Simulation summary

Calculations on neodymium osmium germanide (Nd3Os4Ge13) [Pm-3n] with the Hubbard-I limit (on PBEsol, with multiplets scaled to measurement) yield a valence state of the f-block ion (Hubbard-I limit) of 3 and a VB → f electron transfer energy in the Hubbard-I limit of 2.5 eV. With the Hubbard-I limit (on PBEsol, with multiplets scaled to measurement), we obtain for Cs2LaNdSe4 [P2/m] a valence state of the f-block ion (Hubbard-I limit) of 3 and a VB → f electron transfer energy in the Hubbard-I limit of 3.2 eV.